When AgHgSe (No. 12) is calculated with r2SCAN+rVV10, the E_form is -0.13 eV atom⁻¹.

We ran HSE06 on Cs2AsCl5 (No. 107) and found that its theoretical smallest direct gap is 4.32 eV and its theoretical SOC-corrected band gap is 4.07 eV.

When HfTi3N (010) (No. 31) is calculated with r²SCAN (remark: on (010), with the saddle 1.05 eV below the gas), the r2SCAN activation energy for H2O dissociation from the gas phase is 0.00 eV.

When InAsS4 (No. 82) is calculated with r2SCAN+rVV10 (remark: with a line 74% as strong at 79 cm⁻¹), the phonon frequency ω of the strongest Raman-active mode with ω > 50 cm⁻¹ is 272 cm⁻¹.

When Ti6Ni7Ga16 (No. 225) (species: N2) is calculated with r²SCAN, the −ΔE_rxn for N2 uptake is 6.99 eV per molecule and the first-step gravimetric N2 capacity is 1.1 %.

When MnGeO3 (110) (No. 15) is calculated with r2SCAN+U, the ionization potential (IP) is 5.94 eV.

When Ca2TiN2 (P-3m1) is calculated with r2SCAN+rVV10, the sliding energy barrier is 1.18 meV Å⁻² and the interlayer sliding barrier (at the harder gap if there are two) is 1.18 meV Å⁻².

We ran PBEsol on V5B6 (No. 65) and found that its surface energy weighted by Wulff facet area fractions is 3.716 J/m^2, its flatness of the equilibrium crystal shape is 1.02, its elongation of the Wulff shape is 1.06, its equilibrium morphology sphericity is 0.93 and its formation energy ΔEf for a 5 nm crystallite is -0.636 eV atom⁻¹.

When HoMnO4 (100) (No. 141) is calculated with band alignment (HSE06, as a correction to r2SCAN+rVV10) (remark: 4f levels left out), the lower of the electron and hole barrier heights from silicon calculated with HSE06 is -0.47 eV, the HSE06 valence band offset Ev(Si) − Ev(material) for the most stable surface is 2.44 eV and the HSE06 electron injection barrier from silicon at the most stable face is -0.47 eV.

When Zr2GeN (No. 194) (pH: 7) is calculated with a Pourbaix diagram (r2SCAN, with tabulated energies of ions and oxides), the Pourbaix decomposition energy at pH 7 and 1.23 V is 5.82 eV atom⁻¹, the fraction of non-O, non-H atoms dissolved or released as gas at pH 7 and 1.23 V is 25 % and the V(O-containing solid products)/V(parent) at pH 7, E = 1.23 V is 1.6.

We ran r²SCAN on NaCl-type LuN and found that its E_form is -2.04 eV atom⁻¹. Experiment gives it a formation enthalpy of -339 kJ/mol (rock salt).

We ran r2SCAN+U on Li24Mn3GeCl32 (No. 139) (remark: the magnetic order is undecided) and found that its magnetic moment is 0.08 μB/atom.

When AlZr6N3 (30-1) (No. 11) is calculated with r²SCAN, the workfunction is 3.91 eV.

We ran r2SCAN, against HSE06's band edges on interstitial lithium in La2O2(O2) (No. 12) and found that its donor ionization energy ΔED from the conduction band edge is 3.31 eV, its acceptor energy level EA measured from the top of the valence band is 1.97 eV and its trap depth of the deepest defect level, relative to the nearest band edge is 1.97 eV.

We ran r2SCAN+U on Ruddlesden-Popper Sr3Cr2O7 (No. 139) and found that its shear modulus is 82 GPa and its Young's modulus is 207 GPa.

When BeHfTe (P63/mmc) is calculated with r2SCAN+rVV10, the incompressibility is 46 GPa.

We ran r²SCAN on the (210) surface of PdZnIn (Pnma) and found that its workfunction is 4.34 eV.

We ran r2SCAN+rVV10 on La2GeS (No. 141) and found that its incompressibility is 69 GPa.

When Zn4ZrTi5O16 (No. 8) is calculated with r2SCANh, the theoretical band gap is 3.68 eV.

We ran r²SCAN on ErNi4In (No. 216) and found that its E_form is -0.40 eV atom⁻¹.

We ran r²SCAN on Li3Zn2Ga9 (No. 71) and found that its magnetic moment is 0.00 μB/atom.

We ran r2SCAN+rVV10 on Ag2ZnSiS4 (Pc) and found that its atomic volume is 20.5 A^3/atom.

We ran r2SCAN+U on NiSb2O6 (No. 136) and found that its magnetic moment is 0.00 μB/atom.

When Sr11LaFe6Mo6O36 (P1) is calculated with r2SCAN+U, the E_form is -2.58 eV atom⁻¹.

We ran r2SCAN+rVV10 on K2NiF4-type Sr2HfO4 and found that its elongation of the Wulff shape is 1, its flatness of the equilibrium crystal shape is 1.01, its dominant facet family's share of the equilibrium crystal shape (ECS) area is 31 %, its surface energy weighted by Wulff facet area fractions is 1.198 J/m^2, its formation energy ΔEf for a 5 nm crystallite is -3.342 eV atom⁻¹ and its equilibrium morphology sphericity is 0.90.

When Mn24BrF47 (No. 1) is calculated with r2SCAN+U, the volumetric mass density is 4.02 g/cc and the energy relative to competing phases is 13 meV per atom.

We ran r2SCAN, without spin-orbit coupling, over all directions on Sc2In4O9 (No. 165) and found that its electron effective mass m* is 0.33 mₑ.

We ran HSE06 on Sr4Cu2O7 (No. 65) and found that its theoretical band gap is 1.90 eV.

When ZrO2 (No. 29) is calculated with r2SCAN+rVV10, the volumetric mass density is 6.03 g/cc, the energy relative to competing phases is 11 meV per atom and the atomisation energy per atom is 7.68 eV atom⁻¹. As measured, ZrO2 (monoclinic, P21/c) has a density of 5.89 g/cm³ (298 K). As measured, ZrO2 (phase not stated) has a cohesive energy of 7.573 eV per atom (heats of formation).

When NaAg7Ta4Nb4O24 (No. 107) is calculated with HSE06, the atomic volume is 12.3 A^3/atom.

We ran r2SCAN+rVV10 on CdAl4As4S (No. 8) and found that its magnetic moment is 0.00 μB/atom.

When the (100) surface of Sr8Hf7WN16 (C2/m) is calculated with r²SCAN, the E_surf is 0.80 J/m^2.